Calculated properties

RbSb$_2$Te$_4$Tl in C2 by r2SCAN+rVV10 -> mass density 5.52 g/cm3, formation energy with respect to competing phases 57 meV atom⁻¹, cohesive energy per atom 2.72 eV per atom
Cs4UO5 in I4/m by r2SCAN meta-GGA -> formation energy -2.41 eV per atom
Ba2HfSe4 in I4/mmm by r2SCAN+rVV10 -> net spin moment 0.00 μ_B/atom
B$_2$PaW in Pnma by the learned potential PET-MAD -> MLIP energy of the lowest competing structure found relative to the crystal (both relaxed with the same MLIP) 121 meV atom⁻¹
Ba$_2$O$_6$PdW in I4/m by r2SCAN meta-GGA -> net spin moment 0.00 μ_B/atom
F$_2$K$_3$NaO$_6$P$_2$ in P$\bar{3}$m1 by HSE06 hybrid DFT -> electronic contribution to the dielectric constant 2.11, min ω$_{opt}$(Γ) 42 cm-1, max. Gamma-point phonon frequency (incl. LO/TO splitting) 1238 cm-1
NaLiV2O6 in C2/c by r2SCAN meta-GGA -> volume per atom 13.3 Å^3/atom [experiment: volume 13.27 Å³/atom (diffraction)]
PaPt4Ge12 in Im-3 by r2SCAN meta-GGA -> volume per atom 18.7 Å^3/atom
L12 Ir$_3$Sc in Pm$\bar{3}$m by r2SCAN meta-GGA -> spectral bandwidth of optical hyperbolicity 0.00 eV, chroma C* 14, CIE 1976 lightness (L*) 86, colour coordinate a* -7, b* 12, minimum ħω_p over polarizations 6.47 eV
BaGeNa$_3$Ni in P4/nmm by r2SCAN meta-GGA -> minimum ħω_p over polarizations 2.13 eV, flat-surface solar absorptance 30 %, localized surface plasmon resonance quality factor −ε$_1$/ε$_2$ at 633 nm 1.42, spectral reflectance at 633 nm 67 %, visible light transmission (VLT) at 10 nm film thickness 64 %, reflectance difference between polarizations at 633 nm 11 points
cadmium silicon diarsenide (CdSiAs$_2$) in P$\bar{4}$2c by a calculation of effective masses (r2SCAN on HSE06's structure, without spin-orbit coupling) -> m$_h$* along the lightest direction 0.13 m₀, m$_h$* along the heaviest direction 0.50 m₀, energy separation between the highest and second-highest valence bands at the VBM k-point 0.33 eV, minimum interband spacing to the next-higher band over near-edge electron states 0.98 eV, smallest energy separation to the next band among states near the valence band maximum 0.24 eV, energy separation between the CBM and the opposite-spin conduction band edge 0.00 eV
C$_4$Mo$_2$ScTi in P$\bar{3}$m1 by r2SCAN meta-GGA -> formation energy -0.54 eV per atom
PbGeS3 in P21 by r2SCAN, of the electrons alone, at long wavelengths -> birefringence Δn 0.237, RI 2.624
Zn2NCl in Pna21 by r2SCAN meta-GGA -> net spin moment 0.00 μ_B/atom
GeMoN$_2$S in P3m1 by r2SCAN meta-GGA -> formation energy -0.51 eV per atom
Sr3InGeN2 in P21/m by r2SCAN+rVV10 -> plasma frequency along the direction where it is highest 4.43 eV, plasma frequency anisotropy ω$_p$,max/ω$_p$,mid 5.8
Ba2ZnMoO6 in P-3m1 by a calculation of effective masses (r2SCAN on HSE06's structure, without spin-orbit coupling) -> m$_h$* along the lightest direction 5.33 m₀, m$_h$* along the heaviest direction 8.00 m₀, energy separation between the highest and second-highest valence bands at the VBM k-point 0.28 eV, minimum interband spacing to the next-higher band over near-edge electron states 0.29 eV, smallest energy separation to the next band among states near the valence band maximum 0.00 eV
sodium lanthanum titanate (NaLaTi$_2$O$_6$) in R32 by HSE06 hybrid DFT -> computed band gap 3.62 eV
Ca2RuO4 in Cmce by r2SCAN, from the Fermi surface -> average plasma frequency 2.56 eV
GaInMgTe$_4$ in I$\bar{4}$ by r2SCAN+rVV10 -> computed min. direct gap 1.81 eV
CuHfNaSe$_3$ in Cmcm by HSE06 hybrid DFT -> computed band gap 1.07 eV [experiment: CuHfNaSe3 (P21/m): band gap 1.3 eV (powder, diffuse reflectance)]
beta-AlAu$_2$Cu by r2SCAN meta-GGA -> formation energy -0.26 eV per atom
Na2CaPt in Cmcm by r2SCAN, for the best-conducting or the mean polarisation -> lowest plasmon energy for the electric field along the most conductive direction or averaged over directions 7.22 eV
NaO$_6$Ti$_2$Tm in Pmn2$_1$ by r2SCAN+rVV10 -> maximum thickness-extensional electromechanical coupling k_t² 14.6 %, maximum longitudinal piezoelectric strain coefficient 36.4 pC/N, e$_{33}$,max 5.30 C m⁻², highest e$_{31}$,f of a substrate-clamped film 5.67 C m⁻², piezoelectric voltage coefficient g$_{33}$ along the direction of its maximum 43.6 mV m/N, maximum piezoelectric energy-harvesting FOM (e$_{31}$,f)²/(ε_0ε_r) 41.9 GPa